DFT results

At the AM05 level, monoclinic Ga$_{3}$InPAs$_{3}$ [Pm] (-2.25% uniaxial deformation along [010]) shows a volume of 23.7 Å³ per atom.

According to GGA-PBE, tetragonal Ge$_{3}$Sn [P$\bar{4}$m2] has a volume of 26.9 Å³ per atom.

At the GGA-PBEsol level, monoclinic ZnSnSeTe [Pm] shows a volume of 28.0 Å³ per atom.

At the MACE-MPA-0 (machine-learned potential) level, ZrTiN [Pmn21] shows a volume of 14.3 Å³ per atom.

At the SevenNet-l3i5 (machine-learned potential) level, orthorhombic Ni$_{3}$Ir$_{2}$RuSi$_{3}$ [Amm2] shows a volume of 12.4 Å³ per atom.

According to GGA-PBEsol, monoclinic MoW$_{2}$Nb$_{2}$ [Cm] has a volume of 16.2 Å³ per atom.

At the SevenNet-l3i5+D3(BJ) (machine-learned potential) level, rhombohedral GeO$_{2}$ [R32] shows a volume of 19.0 Å³ per atom. Experimentally, GeO2 (P42/mnm) has a volume of 9.23 Å³/atom (diffraction).

According to PET-MAD-S 1.6 (machine-learned potential), ThCr2Si2-type Rh$_{2}$BaAs$_{2}$ (+2% uniaxial deformation along [100]) has a volume of 21.7 Å³ per atom.

At the rev-vdW-DF2 level, hexagonal SnGe$_{3}$Br$_{8}$ [P$\bar{6}$m2] ((0001) biaxial strain, ε = -1.5%) shows a volume of 31.9 Å³ per atom.

According to GGA-PBEsol, κ-carbide AlFe$_{3}$C has a volume of 10.2 Å³ per atom.

According to LDA, orthorhombic Si$_{5}$C$_{7}$ [Amm2] (under an applied pressure of 1.5 GPa) has a volume of 11.8 Å³ per atom.

At the MACE-MPA-0 (machine-learned potential) level, tetragonal BiNaS$_{2}$ [P4/mmm] shows a volume of 23.4 Å³ per atom.